First-principles data

## Zr3WCo2Si3 (Amm2, No. 38)
DFT-PBE results
computed band gap: 0.00 eV

## Fe3Ni2 (C2/m, No. 12)
DFT-PBE results
density of states within about 0.2 eV of the Fermi level: 1.007 states/eV per atom
spin polarisation near the Fermi level: -58.58 %
largest spin moment on one atom: 2.580 μB
expt.: Fe0.6Ni0.4 (alloy, Fm-3m): ordered moment 2.44 μB (polycrystal, for Fe, 298 K, disordered, neutron scattering)

## RuB2 (Pmmn)
DFT-r2SCAN results
lattice constant a: 2.871 Å
lattice constant b: 4.645 Å
lattice constant c: 4.040 Å
density: 7.563 g/cm³
mean distance to the nearest neighbour: 1.932 Å
shortest distance between two atoms: 1.820 Å
expt.: a = 2.866 Å (powder XRD, on the paper's own axes), density 7.567 g/cm³ (X-ray)

## SnSi5C6 (P3m1, No. 156), B substituting for C (site 1 of 6), 1-in-18 replacement
DFT-PBE results
remark: doubtful
net spin moment of the cell: 0.201 μB
largest spin moment on one atom: 0.035 μB

## Si7C4Ge3 (Imm2), N substituting for C (site 1 of 2), 25% N
rSCAN results
density of states within about 0.4 eV of the Fermi level: 0.205 states/eV per atom

## rock-salt barium monosulfide, La substituting for Ba, doped with 25% lanthanum
DFT-PBEsol results
remark: doubtful
net spin moment of the cell: 0.201 μB
largest spin moment on one atom: 0.057 μB

## Al2CO (aluminium monoxycarbide) (R3m, No. 160)
SevenNet-l3i5 (machine-learned potential) results
formation energy: -1.15 eV/atom

## ordered AlP0.75As0.25 (R3m, No. 160), Ge substituting for P (site 2 of 3), 1-in-12 replacement
DFT-HSE06 results
computed gap between filled and empty levels: 0.000 eV

## ScZnAlO4 (R3m, No. 160)
DFT-PBEsol results
formation energy: -2.80 eV/atom

## Zr2O2STe (P2_1, No. 4)
MACE-MPA-0 (machine-learned potential) results
shear modulus (Hill average): 32.48 GPa
Young's modulus (Hill average): 88.90 GPa

## Mn2P2As3BrCl2 (Cm, No. 8)
DFT-PBE results
density of states within about 0.4 eV of the Fermi level: 0.219 states/eV per atom
spin polarisation near the Fermi level: 19.66 %
largest spin moment on one atom: 3.903 μB

## ZrTiNb (P-6m2, No. 187)
PET-OMAD-S (machine-learned potential) results
energy of mixing from ZrTi2 and ZrNb2 in the P-6m2 structure: 1.435 meV/atom